Simulation summary

crystal & space group & case & method & remark & result & lab value \\
\hline
Pd2Ni2GeSi3 & Pm, No. 6 & under biaxial strain of -2.4% in the (010) plane & DFT (PBE) & - & unit-cell parameter a 5.434 Å; b-axis length 3.508 Å; c-axis lattice parameter 5.844 Å; mass per unit volume 7.262 g/cm3; average nearest-neighbour interatomic distance 2.374 Å; shortest Si nearest-neighbour distance 2.350 Å & - \\
PbCaSn2O6 & P4/mmm, No. 123 & external pressure of 12 GPa & DFT-LDA & - & calculated bandgap energy 1.63 eV & - \\
AuCl & Fm-3m & - & DFT (PBEsol) & - & mass per unit volume 9.604 g/cm3; average nearest-neighbour interatomic distance 2.719 Å; unit-cell parameter a 5.437 Å; mean Au-site bond distance (CN = 6) 2.719 Å & AuCl (I41/amd): density = 7.6 g/cm³ \\
AgLi7O4 & P2/m & - & WC & - & mean atomic volume 12.7 Å³ per atom & - \\
L10 NiFe & - & under biaxial strain of -0.5% in the (001) plane & PET-OMat-S (machine-learned potential) & - & lowest Γ-point phonon frequency excluding acoustic modes (imaginary reported as negative) 203.2 cm⁻¹ & - \\
WTaS3Te & P3m1 & - & PBE+D3(BJ) & - & mass per unit volume 8.517 g/cm3; average nearest-neighbour interatomic distance 2.502 Å; unit-cell parameter a 3.223 Å; c-axis lattice parameter 12.75 Å; mean Ta-site bond distance (CN = 6) 2.655 Å & - \\
Sn4GeSi3 & Pm & - & DFT (PBE) & - & calculated bandgap energy 0.00 eV & - \\
Cs4LiFeBr8 & P4/mmm & +3% biaxial strain in the (001) plane & PET-OMat-S (machine-learned potential) & - & E(ε) − E(0) 3.395 meV/atom; direction-averaged in-plane stress σip (positive for tension) 0.336 GPa & - \\
B2CSe & P3m1, No. 156 & - & GW (G0W0 from PBE) & - & calculated min. direct gap 4.189 eV & - \\
AlB2N2P & P3m1, No. 156 & - & r2SCAN meta-GGA & - & electron effective mass m* 0.40 m_0 & - \\
RuCoAl & Cmcm, No. 63 & under biaxial strain of +2% in the (001) plane & DFT (PBEsol) & doubtful & E(ε) − E(0) 11.61 meV/atom & - \\
Na2YAuCl6 & Fm-3m, No. 225 & external pressure of 4 GPa & optB88-vdW & - & directionally averaged hole effective mass (harmonic mean) 0.671 m_0 & - \\
Ge2ZrSnO6 & Fm-3m, No. 225 & - & DFT (PBEsol) & - & lowest Γ-point phonon frequency excluding acoustic modes (imaginary reported as negative) -262.5 cm⁻¹; one-third of the trace of the high-frequency dielectric tensor 7.980; direction-averaged n(0) 2.825; refractive index difference ne − no 0.000 & - \\
Nb3VSe4Te4 & P3m1, No. 156 & - & PBE+D3(BJ) & - & mean atomic volume 22.3 Å³ per atom & - \\
AlB5N6 & P-6m2, No. 187 & external pressure of 0.5 GPa & PBE+D3(BJ) & - & unit-cell parameter a 2.646 Å; c-axis lattice parameter 19.16 Å; mass per unit volume 2.358 g/cm3; average nearest-neighbour interatomic distance 1.528 Å; shortest B nearest-neighbour distance 1.528 Å; distance from boron to the furthest atom in its first coordination sphere 1.528 Å & - \\
B2NP & P3m1 & +0.5% uniaxial strain along [1-100] & DFT-LDA & - & mean atomic volume 8.6 Å³ per atom & - \\
ScGaGeSiO7 & P1, No. 1 & under biaxial strain of -3% in the (001) plane & DFT-LDA & - & calculated min. direct gap 3.994 eV & - \\
SnGeC14 & P-4m2, No. 115 & under biaxial strain of +0.5% in the (001) plane & DFT (PBE) & - & static εr 7.9 & - \\
PdCo2 & Immm, No. 71 & - & vdW-DF2 & doubtful: it relaxed to a cell whose proportions differ from the given one's by over 8% & magnetic moment 1.32 μB/atom & - \\
MgZnO2 & P3m1, No. 156 & under biaxial strain of +1.2% in the (0001) plane & DFT (PBE) & - & mean atomic volume 12.4 Å³ per atom & - \\
LiFeMo2O8 & P-1, No. 2 & - & PBE+U & - & mean atomic volume 14.1 Å³ per atom & volume = 13.14 Å³/atom (173 K, diffraction) \\
Mn6PtNiN2 & P4/mmm & +2.4% biaxial strain in the (001) plane, other dimensions held & r²SCAN+rVV10 & - & calculated bandgap energy 0.00 eV & - \\
InScN2 & P3m1, No. 156 & lattice fixed to that of InGaN2 & PW91 & - & electron effective mass m* 0.24 m_0 & - \\
CdTe & - & under biaxial strain of +1% in the (110) plane & PET-OMAD-S (machine-learned potential) & - & mean atomic volume 34.6 Å³ per atom & unstrained CdTe (F-43m): volume = 34.01 Å³/atom (diffraction) \\
hexagonal BN & - & - & GW (G0W0 from PBE) & - & calculated bandgap energy 4.87 eV & band gap = 6.4 eV (hexagonal, approximate) \\
Sb2Pb2O7 & Fd-3m, No. 227 & - & DFT (PBE) & doubtful: the cells may differ in a second way, such as a distortion that only some of them made, so their differences needn't come from the stated change & D(E) averaged from about 0.4 eV below to about 0.4 eV above EF 0.255 states/eV per atom & - \\
KAgSiF6 & F-43m, No. 216 & - & DFT (PBE) & - & calculated bandgap energy 3.26 eV & - \\
LiFeP2O7 & P21, No. 4 & under biaxial strain of -1.5% in the (001) plane & DFT (PBEsol) & - & unit-cell parameter a 4.787 Å; b-axis length 7.991 Å; c-axis lattice parameter 7.064 Å; mass per unit volume 3.085 g/cm3; average nearest-neighbour interatomic distance 1.605 Å; shortest O nearest-neighbour distance 1.518 Å & LiFeP2O7 (P21): a = 4.823, b = 8.081, c = 6.942 Å (powder, diffraction, on the paper's own axes) \\
Ge2V2Te5 & P-3m1, No. 164 & - & DFT-LDA & - & magnetic moment 0.45 μB/atom & - \\
hexagonal MnPtGa & P63/mmc, No. 194 & FM ordering & DFT-LDA & - & magnetic moment 1.19 μB/atom & MnPtGa (Ni2In type, P63/mmc): saturation moment per atom = 1.05 μB (powder, magnetometry) \\
Cd2SSe & P3m1, No. 156 & under biaxial strain of -3.6% in the (0001) plane & PBE0 & - & calculated min. direct gap 1.974 eV & - \\
Zn2As2O7 & C2/m, No. 12 & - & DFT (PBE) & - & mean As-site bond distance (CN = 4) 1.721 Å & - \\